First-principles data

| Formula | Space group | System | Functional | Remark | Average volume per atom [Å³ per atom] | experiment |
|---|---|---|---|---|---|---|
| Hf3TiO8 | Pmmm | at 1.5 GPa | rev-vdW-DF2 | - | 10.3 | - |
| BaInAlF6 (barium indium aluminum fluoride) | P312, No. 149 | - | PET-MAD-S 1.6 (machine-learned potential) | - | 18.4 | - |
| SrAg6Si2 (strontium silver silicide) | P4/mmm, No. 123 | - | DFT-HSE06 | - | 19.3 | - |
| Pt-Ni compound PtNi | Pmmn, No. 59 | -1% [001] uniaxial strain | DFT-PBEsol | - | 12.9 | - |
| Sb2Se2Te | R-3m | -1% uniaxial strain along [0001] | r2SCAN+D4 | - | 28.8 | unstrained Sb2Se2Te (R3m): volume = 28.79 Å³/atom (diffraction) |
| Ti3CoS6 (titanium cobalt sulfide) | R3, No. 146 | R3-type order, 50% pairs of dissimilar atoms | DFT-r2SCAN | - | 17.4 | - |
| Ti2CoSb (titanium cobalt antimonide) | P2_1/m, No. 11 | - | PET-OMat-S (machine-learned potential) | - | 17.2 | - |
| ordered Hg0.75Zn0.25S | Amm2, No. 38 | atomic ordering with Ima2 symmetry | DFT-PBEsol | - | 23.8 | - |
| ordered Mg0.25Cd0.5Zn0.25Te | P-42m, No. 111 | - | DFT-HSE06 | - | 33.2 | - |
| Cu4Zn3 | Immm | at 5 GPa | r2SCAN+rVV10 | - | 11.8 | - |
| CuGa4MnSe8 (copper gallium manganese selenide) | R3m, No. 160 | - | PET-OMat-S (machine-learned potential) | - | 22.1 | - |
| ZrNbO4 | I-4m2 | - | DFT-r2SCAN | - | 13.8 | - |
| ordered Zn0.5Mg0.5Se | Cm, No. 8 | atomic ordering with Pm symmetry | DFT-r2SCAN | - | 24.5 | - |
| TiPd austenite | - | pressurized to 7.5 GPa | MEAM (force field) | - | 14.9 | TiPd (Pm-3m) at ambient pressure: volume = 16.08 Å³/atom (diffraction) |
| Sc-Nb-Mn compound ScNbMn2 | P4/mmm, No. 123 | - | DFT-PBEsol | - | 14.6 | - |
| Ir4Cd3Si | I4/mmm | - | DFT-HSE06 | - | 15.5 | - |
| NbTe (niobium telluride) | P6_3/mmc, No. 194 | - | AM05 | - | 21.3 | - |
| Sr2Sc2O5 (strontium scandium oxide) | P4/mmm, No. 123 | -1% [100] uniaxial strain | rigid-ion Morse (force field) | - | 14.8 | - |
| Pt2CoNiGe2 | P-4m2 | - | DFT-PBEsol | - | 13.3 | - |
| YBa2Ag3O6 (yttrium barium silver oxide) | P4/mmm, No. 123 | pressurized to 16 GPa | MACE-MPA-0 (machine-learned potential) | - | 15.3 | - |
| ordered InP0.6As0.4 | C2, No. 5 | - | DFT-r2SCAN | - | 26.8 | - |
| Li4Sr4Bi3Sb (lithium strontium bismuth antimonide) | I4mm, No. 107 | -0.75% [100] uniaxial strain | DFT-PBEsol | - | 28.0 | - |
| ordered SnS0.2Se0.6Te0.2 | I4mm, No. 107 | - | DFT-r2SCAN | - | 28.4 | - |
| C2H5N7O4 | P21/c | at 1 GPa | CHGNet 0.3.0+D3(BJ) (machine-learned potential) | doubtful: it relaxed to a cell whose proportions differ from the given one's by over 8% | 8.9 | C2H5N7O4 (P21/c) at ambient pressure: volume = 9.37 Å³/atom (153 K, diffraction) |
| La2GeCl2 | R-3m, No. 166 | +2.4% biaxial strain parallel to (0001) | r2SCAN+D3(BJ) | - | 31.3 | - |
| Mn-Fe-Pd compound Mn2Fe3Pd2 | I4mm, No. 107 | - | DFT-PBEsol | - | 12.1 | - |
| ordered Mg0.5Cd0.5S0.5Te0.25Se0.25 | P4/mmm, No. 123 | - | DFT-PBEsol | - | 21.6 | - |
| Cr-Co compound Cr2Co3 | I4/mmm, No. 139 | pressurized to 20 GPa | MEAM (force field) | - | 10.3 | - |
| Sn2GeS6 | R-3, No. 148 | pressurized to 4 GPa | r2SCAN+rVV10 | - | 20.0 | - |
| Pt-Ni compound Pt3Ni4 | C2/m, No. 12 | - | DFT-r2SCAN | - | 12.8 | - |
| Rh-Co-Pt compound RhCo2Pt2 | C2/m, No. 12 | - | DFT-PBEsol | - | 13.1 | - |
| Ni-Cu-Sn compound Ni2CuSn | P4/mmm, No. 123 | - | PET-OMat-S (machine-learned potential) | - | 13.3 | Ni2CuSn (Fm-3m): volume = 13.05 Å³/atom (diffraction) |